Calculated properties

Compound	Space group	System	Method	Result	measured
orthorhombic Ba6Ga2TeO12	Fmmm	-	HSE	calculated E_gap 3.9 eV	-
β-V2O5	-	-	r²SCAN+rVV10	enthalpy of formation -2.5 eV atom⁻¹	V2O5 (Pmmn): formation enthalpy -1600 kJ/mol, or -2.3 eV/atom (298 K)
hexagonal Ba2Sr3V3O13	P63/m	-	r²SCAN+U	mean atomic volume 16 Å³ per atom	-
monoclinic Sr2Ge5N8	Cc	-	GGA-PBEsol	calculated direct gap Eg^dir 2.26 eV; calculated band-gap energy (incl. SOC) 2.06 eV	-
orthorhombic Ca2LaGeS4Cl3	Cmc21	-	r²SCAN	net magnetization 0.0 Bohr magnetons per atom	-
tetragonal Y5BiSb4	I4/m	-	r²SCAN	modulus of elasticity in shear 39 GPa; E 97 GPa	-
rhombohedral NaBa3Cu3P3	R3m	-	r²SCAN+rVV10	net magnetization 0.0 Bohr magnetons per atom	-
monoclinic Ba5Ag6C32(001)	P2/m	-	RPBE	OH adsorption energy (RPBE) -2.04 eV	-
D019 MgCd3	P63/mmc	-	r²SCAN+rVV10	mean atomic volume 21 Å³ per atom	volume 21.22 Å³/atom (diffraction)
rhombohedral SrY3Zn2Si2Sb2	R-3m	-	r²SCAN	average energy of a set of vacancies 1.68 eV	-
triclinic (C3AsN3F8)3(C3AsN3IF7)	P1	(011) surface	r²SCAN+rVV10	surface energy per unit area 0.1 J m-2	-
triclinic Li4C24O15N4H24Te	P1	-	r²SCAN+D4	mean atomic volume 10 Å³ per atom	-
triclinic Ba16HfOsW6O40	P1	-	r²SCAN	bulk modulus K 81 GPa	-
rhombohedral LaInSe2	R-3m	-	r²SCAN	modulus of elasticity in shear 19 GPa; E 48 GPa	-
monoclinic KTh2(AsO4)3	C2/c	-	r²SCAN	modulus of elasticity in shear 42 GPa; E 107 GPa	-
Ag5Fe4Ga3Se12	I-4	-	r²SCAN	net magnetization 0.0 Bohr magnetons per atom	-
rhombohedral MgSc7In23TcS48	R3	-	r²SCANh	theoretical density 4.41 g/cm3; E_hull (compound itself excluded from the hull) 54 meV atom⁻¹	-
rhombohedral Ti6Pt7Ge3As4	R3	compare: mixture	RPBE	RPBE equilibrium volume 19.10 Å³ per atom; formation energy computed using the RPBE functional -0.748 eV atom⁻¹	-
cubic Mg3Ni2Sn	Fd-3m	-	HSE	calculated E_gap 0.0 eV	-
Er8Os5Cu3	P4/mmm	-	r²SCAN	bulk modulus K 122 GPa	-
hexagonal Y3Sc2Sn3	P63/mcm	-	r²SCAN	mean atomic volume 26 Å³ per atom	-
trigonal BaMg2N2	P-3m1	-	HSE	calculated E_gap 1.9 eV	-
In34GaBi33O	P1	(001) surface	r²SCAN	surface energy per unit area 0.1 J m-2	-
orthorhombic Ba3O2Te	Immm	-	r²SCAN+rVV10	mean atomic volume 28 Å³ per atom	-